First-principles data

Cd4ZnSe4Te (space group R3m) by GGA-PBE => lowest zone-center optical phonon frequency (negative if imaginary) 22.80 cm-1
Y2TaNbO8 (space group C2) by GGA-PBEsol => lowest zone-center optical phonon frequency (negative if imaginary) 124.2 cm-1
B2 ScAl, (111) biaxial strain, ε = +1.5% by PET-OMAD-S (machine-learned potential) => lowest zone-center optical phonon frequency (negative if imaginary) 273.9 cm-1
Na2HgGeO4 (space group Pmm2) by GGA-PBEsol => lowest zone-center optical phonon frequency (negative if imaginary) -292.6 cm-1
Sr2BiNbO6 (space group P4/mmm) by SevenNet-0 (machine-learned potential) => lowest zone-center optical phonon frequency (negative if imaginary) -197.1 cm-1
IrPtCu (space group P3m1) by PET-OMat-S (machine-learned potential) => lowest zone-center optical phonon frequency (negative if imaginary) 76.88 cm-1
gallium phosphate (space group I-4) by r²SCAN => lowest zone-center optical phonon frequency (negative if imaginary) 138.3 cm-1, ⟨ε∞⟩ 2.362, zero-frequency electronic refractive index (directional average) 1.537, refractive index difference ne − no 0.010 [observed: GaPO4 (P3121): electronic permittivity 2.57 (optical); GaPO4 (quartz type, P3121): refractive index 1.603 (at 589 nm)]
ScSbSe2Te (space group R3m) by PBE+D3(BJ) => lowest zone-center optical phonon frequency (negative if imaginary) 51.61 cm-1
WC-type molybdenum mononitride by PET-MAD-S 1.6 (machine-learned potential) => lowest zone-center optical phonon frequency (negative if imaginary) 302.6 cm-1
Fe4CoNi (space group Amm2) by MACE-MPA-0 (machine-learned potential) => lowest zone-center optical phonon frequency (negative if imaginary) 104.3 cm-1
Ti2Si3C3Sn2 (space group R3m) by SevenNet-0 (machine-learned potential) => lowest zone-center optical phonon frequency (negative if imaginary) -70.67 cm-1
TiNbAl2 (space group Pmmm) by PET-OMat-S (machine-learned potential) => lowest zone-center optical phonon frequency (negative if imaginary) 101.1 cm-1